Calculated properties

monoclinic SrC2; PBEsol; volume: 18.6 Å³ per atom [measured: volume 19.25 Å³/atom (diffraction)]
tetragonal KPb2Br5 (space group I4/mcm); PBEsol (remark: doubtful: it includes the strain energy of another functional's geometry); energy of formation: -1.26 eV per atom
monoclinic IrCoNi2Si4 (space group Pm); BLYP; density of states within about 0.2 eV of the Fermi level: 0.351 states/eV per atom
Zr2TiPdSi4 (space group Pm), +3% uniaxial strain along [001]; r2SCAN; longest distance from Si to its first shell of neighbours: 3.428 Å; mean transverse strain: -0.883 %